Computed values

C14 TiCr2 (space group P63/mmc)
functional: revTPSS
volume: 13 Å^3/atom
measured: volume 14.05 Å³/atom (diffraction)

Ni2Mo3O8 (space group P6_3mc)
functional: LDA
volume: 10 Å^3/atom

α-Bi2O2(SeO3)
functional: B3LYP
volume: 17 Å^3/atom
measured: volume 15.91 Å³/atom (293 K, diffraction)

sapphire (alumina)
functional: optB88-vdW
volume: 9 Å^3/atom
measured: volume 8.47 Å³/atom (diffraction)

BaCuTeF (space group P4/nmm)
functional: rev-vdW-DF2
volume: 23 Å^3/atom

iron monoaluminide (space group Pm-3m)
functional: BEEF-vdW
volume: 12 Å^3/atom
measured: volume 12.32 Å³/atom (diffraction)

ScPd (space group Pm-3m)
functional: RPBE
volume: 19 Å^3/atom
measured: volume 17.69 Å³/atom (diffraction)

LuIr2 (space group Fd-3m)
functional: AM05
volume: 17 Å^3/atom
measured: volume 17.25 Å³/atom (diffraction)

antifluorite potassium selenide
functional: vdW-DF3-opt2
volume: 37 Å^3/atom
measured: volume 37.69 Å³/atom (diffraction)

Cs5P5Se12 (space group P-4)
functional: SCAN
volume: 34 Å^3/atom
measured: volume 33.46 Å³/atom (292 K, diffraction)

α-chromium
functional: rVV10
volume: 12 Å^3/atom
measured: volume 11.99 Å³/atom (diffraction)

rock-salt lithium bromide
functional: AM05
volume: 20 Å^3/atom
measured: volume 20.81 Å³/atom (diffraction)